At the hybrid DFT (HSE06) level, Pt_Lu in lutetium vanadate (C2/c, no. 15) (1-in-4 replacement) shows a calculated widest DOS gap near the Fermi level E_F of 2.074 eV, a calculated electronic gap between occupied and empty levels of 2.074 eV, a net μ_spin per cell of 1 Bohr magnetons and a maximum atom-resolved spin moment of 0.553 Bohr magnetons. Experiment gives undoped LuVO4 (I41/amd) a band gap of 3.8 eV (single crystal).
At the DFT (r2SCAN) level, Sc_Pb in potassium metaplumbate (Cmc2₁, no. 36) (1-in-6 replacement) (remark: doubtful) shows a calculated widest DOS gap near the Fermi level E_F of 1.416 eV.
At the hybrid DFT (HSE06) level, Cu_Pb (site 2 of 3) in Pb₆STe₅ (P-3m1, no. 164) (1-in-24 replacement) shows a calculated widest DOS gap near the Fermi level E_F of 0.913 eV and a calculated electronic gap between occupied and empty levels of 0.000 eV.
At the DFT (r2SCAN) level, Se_Bi⁰ in BaBiSe₃ (P-1, no. 2) (supercell size: 30 atoms) shows a calculated widest DOS gap near the Fermi level E_F of 0.918 eV and a calculated electronic gap between occupied and empty levels of 0.000 eV. As measured, undoped BaBiSe3 (orthorhombic BaBiSe3 type, P212121) has a band gap of 0.9 eV (powder, 300 K, diffuse reflectance).